Simulation summary

With rSCAN, we obtain for Pb3HgS3Se [R3m] an orientationally averaged effective hole mass (harmonic average) of 0.595 m_e.
Calculations on hexagonal Sn$_{4}$Si$_{2}$TeSe [P-6m2] with SCAN yield a DOS near E$_{F}$ (about ±0.2 eV) of 0.382 states/eV per atom.
Calculations on orthorhombic Cu$_{3}$TeF$_{8}$ [C222] with DFT (LDA) (remark: doubtful: the smearing may have much effect on the result) yield a spin polarization around the Fermi energy of -36.66 % and a highest spin moment of any atom of 0.271 μB.
Calculations on cubic Pb$_{2}$FeBiO$_{6}$ [Fm-3m] with DFT-r2SCAN yield a DOS near E$_{F}$ (about ±0.2 eV) of 0.068 states/eV per atom, a spin polarization around the Fermi energy of 45.39 % and a highest spin moment of any atom of 4.035 μB.
With DFT-HSE06, we obtain for chalcopyrite silver indium disulfide (-0.5% axial strain in the [110] direction) a cell volume per atom of 24.7 Å³ per atom. As measured, unstrained AgInS2 (I-42d) has a volume of 24.16 Å³/atom (diffraction).
With evGW0@PBEsol, we obtain for monoclinic AgTeO$_{3}$ [P2$_{1}$/m] a calculated energy gap of 2.70 eV.
Calculations on triclinic Ti$_{2}$Mo$_{8}$AlNi [P-1] (pressure: 6 GPa) with DFT-r2SCAN yield a unit cell dimension a of 5.007 Å, a length of lattice vector b of 6.316 Å, a unit-cell edge length c of 6.779 Å, a density of 8.857 g/cm^3, a mean NN distance of 2.607 Å and a minimum first-shell distance around Al of 2.695 Å.
Calculations on tetragonal La$_{2}$RhCuB$_{2}$N$_{2}$ [P-4m2] with DFT-PBEsol yield a min. optical phonon freq. at Γ (imag. as negative) of 111.8 cm^-1.
Calculations on β′-molybdic anhydride [P2$_{1}$/c] (pressure: 4.5 GPa) with mBJ yield a calculated smallest direct gap of 2.456 eV. Measurements on MoO3 (orthorhombic alpha-MoO3, Pnma) find a smallest direct gap of 3.2 eV (nanostructure, diffuse reflectance spectroscopy).
With DFT-r2SCAN, we obtain for trigonal Mn$_{2}$Ga$_{3}$ [P-3m1] (spins antiparallel between neighbouring (11-20) planes) a DOS near E$_{F}$ (about ±0.4 eV) of 0.573 states/eV per atom and a highest spin moment of any atom of 2.878 μB.
With LDA+SOC, we obtain for 1T-ZrSe2 [P-3m1] (remark: doubtful: the gap is so narrow that the bands may be crossed or inverted) a calculated energy gap of 0.08 eV. As measured, it has a band gap of 1.1 eV (1T).
With DFT-PBEsol, we obtain for orthorhombic MnFeCoNi [Pmmm] a DOS near E$_{F}$ (about ±0.4 eV) of 1.334 states/eV per atom and a highest spin moment of any atom of 2.326 μB.
Calculations on tetragonal MgAu$_{5}$Sn [P4/mmm] with PET-OMat-S (machine-learned potential) yield a polycrystalline shear modulus in the Voigt-Reuss-Hill approximation of 15.08 GPa, a Hill Young's modulus E$_{H}$ of 42.83 GPa, a second-order elastic constant C$_{11}$ of 103.7 GPa, a second-order elastic constant C$_{12}$ of 82.83 GPa, a second-order elastic constant C$_{13}$ of 80.88 GPa and a second-order elastic constant C$_{33}$ of 105.8 GPa.
Calculations on hexagonal CrC$_{2}$ [P6/mmm] with OFR2 (remark: not the ground state) yield a cell volume per atom of 8.0 Å³ per atom.
With GFN1-xTB (tight binding), we obtain for orthorhombic InAl$_{4}$P$_{4}$N [Imm2] a bulk modulus K of 72 GPa.
With RPA@r²SCAN, we obtain for rhombohedral Ru$_{3}$NiGa$_{4}$ [R-3m] an E$_{f}$ of -0.38 eV atom⁻¹.
With DFT-r2SCAN, we obtain for tetragonal HfTiIr$_{4}$Zn$_{2}$ [I-4m2] a cell volume per atom of 14.8 Å³ per atom.
Calculations on orthorhombic IrCoZn$_{6}$ [Pmm2] with DFT-HSE06 yield a calculated energy gap of 0.00 eV.
With PET-OMat-S (machine-learned potential), we obtain for tetragonal Rh$_{4}$IrPtAl$_{6}$ [P4/mmm] a cell volume per atom of 13.8 Å³ per atom.
Calculations on anticotunnite dimagnesium germanide (-0.8% (001) biaxial strain) with DFT-PBEsol yield a DOS near E$_{F}$ (about ±0.4 eV) of 0.223 states/eV per atom, an energy relative to the unstrained structure of 0.932 meV/atom and an average in-plane normal stress (+ tensile, − compressive) of -0.907 GPa.
With DFT-HSE06, we obtain for triclinic Ag$_{2}$Zn$_{2}$AlGaSe$_{6}$ [P1] a calculated smallest direct gap of 1.373 eV, a polycrystalline shear modulus in the Voigt-Reuss-Hill approximation of 22.43 GPa, a Hill Young's modulus E$_{H}$ of 59.50 GPa, a ν$_{H}$ of 0.326, a speed of sound (longitudinal, polycrystalline) of 4.088 km/s and a shear sound speed (polycrystalline) of 2.077 km/s.
Calculations on Li4Rb3KTe4 [Pmm2] with DFT-HSE06 yield a relative energy vs. I4mm ordering of -0.233 meV/atom.
Calculations on hexagonal Sr$_{5}$Ga$_{5}$Pb [P-6m2] with PET-MAD-S 1.6 (machine-learned potential) (remark: without LO-TO splitting) yield a highest Γ-point phonon frequency of 195 cm^-1.
Calculations on trigonal SrRu$_{2}$O$_{6}$ [P-31m] with DFT-r2SCAN yield a cell volume per atom of 13.7 Å³ per atom.
Calculations on monoclinic Sr$_{2}$UCu$_{2}$S$_{5}$ [C2/m] with HISS yield a net spin moment of 0.20 Bohr magnetons per atom.
With DFT-HSE06, we obtain for hexagonal LuZr$_{8}$ [P6/mmm] a calculated energy gap of 0.00 eV.
Calculations on V2MoNi [P4/mmm] with DFT-PBEsol yield a calculated energy gap of 0.00 eV.
Calculations on cubic Pt (platinum) [Fm-3m] with EAM (force field) yield a cell volume per atom of 15.1 Å³ per atom. In the lab, Pt (Fm-3m) shows a volume of 15.09 Å³/atom (diffraction).
With DFT-r2SCAN, we obtain for tetragonal Ru$_{5}$Mn$_{3}$ [I4/mmm] (remark: not the ground state; doubtful) a calculated energy gap of 0.00 eV.
Calculations on hexagonal Mn$_{3}$ZnC$_{2}$ [P6$_{3}$/mmc] (spins antiparallel between neighbouring (11-20) planes) with DFT-HSE06 yield a net spin moment of 0.00 Bohr magnetons per atom.
Calculations on Ba2YAgO4 [P4/mmm] (at 20 GPa) with HSEsol yield a cell volume per atom of 16.6 Å³ per atom.
Calculations on monoclinic C$_{10}$H$_{8}$N$_{2}$O$_{2}$ [P2$_{1}$/c] with r²SCAN+D3(BJ) (remark: doubtful: it includes the strain energy of another functional's geometry) yield an E$_{f}$ of -0.20 eV atom⁻¹.